Computed values

crystal	space group	case	functional	V/N [Å³/atom]	experiment
GeNiRu₂Si₂	P4/mmm	-	optB86b-vdW	13	-
PbSe₃Ti	Pm-3m	-	LDA	23	-
AsCoRu	F-43m	-	PBEsol	14	-
S₄Se₂Sn₂Zr	C2/m	-1.5% isotropic strain within the (001) plane	HSE06+D3	24	-
chalcostibite CuS₂Sb	Pnma	-	r2SCAN+D3(BJ)	20	volume = 20.70 Å³/atom (diffraction)
BiLa₂Te	Cmme	-	r2SCAN	36	-
AlBGaP₃	Cm	-	HSE06	17	-
Pt₃Se₄Te₄V	P3m1	ferromagnetic (10-10) planes stacked antiferromagnetically	rVV10	24	-